DFT results

monoclinic BaSrMn$_{4}$O$_{6}$ (C2/m, monoclinic)
functional: GGA-PBEsol
volume: 14.0 Å^3/atom

monoclinic MgSn$_{3}$PbSe$_{5}$ (Cm, monoclinic)
functional: r²SCAN
volume: 26.8 Å^3/atom

orthorhombic TaCo$_{3}$ (Pmmn, orthorhombic)
functional: r²SCAN
volume: 12.2 Å^3/atom
experimental value: TaCo3 (Pm-3m): volume 12.36 Å³/atom (diffraction)

trigonal TiMoS$_{2}$Se$_{2}$ (P3m1, trigonal), uniaxial [11-20] strain of +1.5%
functional: r²SCAN+D3(BJ)
volume: 20.0 Å^3/atom

HfReSe3Te (P3m1)
functional: r²SCAN+rVV10
remark: doubtful
volume: 24.6 Å^3/atom

Pd5Au2Cu (I4/mmm), +2.25% uniaxial strain along [100]
functional: EAM (force field)
volume: 15.0 Å^3/atom

cubic Al$_{3}$S$_{4}$ (P-43m, cubic)
functional: r²SCAN+D4
volume: 19.7 Å^3/atom

trigonal IrAgCu$_{2}$Al$_{4}$ (P3m1, trigonal)
functional: r²SCAN
volume: 14.9 Å^3/atom